Computed values

Q: What does r2SCAN give for orthorhombic Hf1 Si2 Zr1 (space group Amm2)?
A: The ΔHf is -0.92 eV per atom.

In experiments on ZnO (P63mc), the highest zone-centre phonon is 552 cm⁻¹ (the silent B1 mode, at 10 K, by inelastic neutron scattering, on a single crystal).
Q: What does Tersoff (force field) give for zinc(II) oxide (+3% shear strain between [1-100] and [11-20]) (remark: without LO-TO splitting)?
A: The maximum zone-center phonon frequency (no LO-TO splitting) is 687 cm⁻¹.

Task: estimate the LDA result for orthorhombic Bi4 O4 Se3 (space group Amm2) (-3.6% biaxial strain in the (010) plane).
Answer: calculated band gap 0.31 eV

Q: What does r2SCAN-L give for cubic Ba1 Cd1 Pt4 (space group F4̄3m) (+2% biaxial strain in the (001) plane, other dimensions held)?
A: The density of electronic states g(E) within roughly 0.2 eV on either side of the Fermi level is 0.753 states/eV per atom, the ΔE vs. the undeformed cell is 11.90 meV/atom and the mean in-plane normal stress in the tension-positive convention is 4.806 GPa.

Task: estimate the PBEsol result for orthorhombic Al1 As4 B2 In1 (space group Pmm2).
Answer: isotropic shear modulus μ (Hill approximation) 52.51 GPa, Young's modulus (Voigt–Reuss–Hill average) 131.6 GPa, Voigt-Reuss-Hill Poisson ratio ν_VRH 0.253, Vickers hardness (empirical model) 7.929 GPa, longitudinal sound speed in the polycrystalline material 5.595 km s⁻¹ and vt (polycrystal) 3.217 km s⁻¹

Task: estimate the HSE06 result for tetragonal Mg3 Sn1 Zn2 (space group P4/mmm).
Answer: density of electronic states g(E) within roughly 0.2 eV on either side of the Fermi level 0.289 states/eV per atom

Task: estimate the rVV10 result for rhombohedral Sc2 Se1 Te2 (space group R3̄m) (remark: without LO-TO splitting).
Answer: maximum zone-center phonon frequency (no LO-TO splitting) 252 cm⁻¹

Task: estimate the HSE06 result for WTaSi2C4 (space group P3m1).
Answer: volume 11.7 A^3/atom

Task: estimate the HSEsol result for tetragonal indium bismuthide (space group P4/nmm).
Answer: calculated band gap 0.00 eV

Q: What does HSE06 give for IrAg7 (space group Fm-3m) (-1.5% biaxial strain in the (001) plane)?
A: The density of electronic states g(E) within roughly 0.2 eV on either side of the Fermi level is 0.304 states/eV per atom, the ΔE vs. the undeformed cell is 2.210 meV/atom and the mean in-plane normal stress in the tension-positive convention is -1.526 GPa.

Q: What does r2SCAN give for orthorhombic Hg1 Mg1 S2 (space group Pmc2₁)?
A: The density ρ is 4.943 g/cm³, the average nearest-neighbor distance is 2.477 angstrom, the a is 4.116 angstrom, the unit-cell parameter b is 7.054 angstrom, the lattice constant c is 6.689 angstrom and the shortest Hg nearest-neighbor distance is 2.569 angstrom.

Q: What does r2SCAN give for Zr4PtGa (space group I422)?
A: The density of electronic states g(E) within roughly 0.2 eV on either side of the Fermi level is 0.968 states/eV per atom, the ħω_p (directional average) is 2.738 eV, the ωp (basal plane) is 1.881 eV, the bare c-axis plasma frequency ωp,c is 3.925 eV, the bulk resistivity × MFP, directional mean is 19.69 10⁻¹⁶ Ω m² and the ρ0λ within the basal plane is 31.42 10⁻¹⁶ Ω m².